DFT (PBEsol) gives In2GaYN4 [Pm, no. 6] an average electron effective mass of 0.12 m0.
PBEsol+D3(BJ) gives BaSrO2 [P4/mmm] a calculated smallest valence-to-conduction band gap at the same k-point of 1.981 eV.
r2SCAN+rVV10 gives TaNb3As2Bi2 [Cm] (remark: doubtful: it includes the strain energy of another functional's geometry) a ΔE_f of -0.2 eV per atom.
DFT (PBE) predicts that CoFe3 [P4/mmm] has a density of states within about 0.2 eV of the Fermi energy of 0.645 states/eV per atom, an average band velocity magnitude at E_F of 3.026 10⁵ m/s, a spin polarisation near the Fermi level of 8.23 % and a largest on-site spin moment of 2.579 Bohr magnetons.
PET-OMAD-S (machine-learned potential) gives Ta4WTiC6 [P3m1] a G_VRH of 154.7 GPa, a Young's modulus (Voigt–Reuss–Hill average) of 396.0 GPa, a C11 of 496.0 GPa, a C12 of 177.1 GPa, a C13 of 225.9 GPa and a C33 of 446.3 GPa.
DFT (PBE) predicts that MoNbO4 [Cmmm, no. 65] (P = 4 GPa) has a length of lattice vector a of 6.991 angstrom, a lattice constant b of 6.956 angstrom, a unit-cell parameter c of 2.813 angstrom, a density of 6.139 g/cm^3, a mean nearest-neighbor separation of 1.997 angstrom and an average Mo-site bond length (6 nearest neighbors) of 2.020 angstrom.
HSE06@PBE predicts that a freestanding sheet of Sb2SeTe2 (-0.5% uniaxial strain along the shortest lattice vector) (remark: doubtful) has an E_vac − E_VBM of 5.5 eV.
PET-MAD-S 1.6 (machine-learned potential) gives cubic SrTiO3 [Pm-3m, no. 221] (uniaxial [110] strain of +1.6%, laterally clamped) a strain energy of 3.004 meV per atom and a σ_uniaxial (tensile > 0) of 4.981 GPa.
MACE-MPA-0 (machine-learned potential) gives Ag3Pd3Sn2 [P-6m2, no. 187] a bulk modulus K of 97 GPa.
DFT (PBEsol) predicts that Cs2LiYCl6 [P4/mmm, no. 123] (P4/mmm site ordering, fraction of unlike pairs = 33%) has a volume per atom of 30 Å3/atom. Experiment gives Cs2LiYCl6 (Fm-3m) a volume of 28.82 Å³/atom (diffraction).
DFT (PBE) predicts that PtNi3Si4 [Pm] (+2.25% shear strain between [100] and [010]) has a mean nearest-neighbor separation of 2.320 angstrom, a shortest Ni nearest-neighbour distance of 2.263 angstrom and a distance from nickel to the furthest atom in its first coordination sphere of 2.804 angstrom.
MACE-MPA-0 (machine-learned potential) gives Fe9NiSn2 [Cmmm] (remark: without LO-TO splitting) a top zone-centre optical mode of 234 cm⁻¹.